DFT results

According to mBEEF, CdCu in No. 123 has an average volume per atom of 15.9 Å³ per atom.
According to mBEEF, Ca2Pd6B in Fm-3m has an average volume per atom of 16.0 Å³ per atom.
At the PBEsol level, CdGeNSr2 in No. 11 shows an average volume per atom of 24.2 Å³ per atom.
According to PBEsol, Hg3Pb2Se2Te3 in No. 12 has an average volume per atom of 27.7 Å³ per atom.
At the TPSS level, Ga3Al2P4As in R3m (+1% biaxial strain in the (0001) plane) shows an average volume per atom of 21.5 Å³ per atom.
According to r2SCAN, Cu6SnMoS8 in F-43m (at 8 GPa) has an average volume per atom of 17.8 Å³ per atom.
At the PBEsol level, Co4Fe3Pd in No. 6 (+0.75% biaxial strain in the (001) plane) shows an average volume per atom of 11.4 Å³ per atom.
Measurements on AsLuO4 (I41/amd) find a volume of 12.53 Å³/atom (diffraction). According to HSE06, xenotime-type AsLuO4 has an average volume per atom of 12.8 Å³ per atom.
According to HSE06, MnPtZn2 in No. 123 (at 2.5 GPa) has an average volume per atom of 14.6 Å³ per atom.
According to CHGNet 0.3.0 (machine-learned potential), Mo2IrO6 in P-3m1 (at 5 GPa) (remark: not the ground state) has an average volume per atom of 10.3 Å³ per atom.
At the PET-OMAD-S (machine-learned potential) level, CdHg3P8Si2Sn2 in No. 5 shows an average volume per atom of 22.9 Å³ per atom.
According to r2SCAN, Ag2CdSe2SiTe2 in No. 8 has an average volume per atom of 28.5 Å³ per atom.
At the PBEsol level, BBiOV in No. 129 shows an average volume per atom of 14.8 Å³ per atom.
Experimentally, AlF6Na3 (P21/c) at ambient pressure has a volume of 11.72 Å³/atom (diffraction). According to PBEsol, AlF6Na3 in No. 139 (at 15 GPa) has an average volume per atom of 11.7 Å³ per atom.
According to MACE-MPA-0 (machine-learned potential), Cs3K3P2 in No. 166 has an average volume per atom of 51.9 Å³ per atom.
According to BLYP, AgNiPt2Si4 in No. 6 has an average volume per atom of 16.4 Å³ per atom.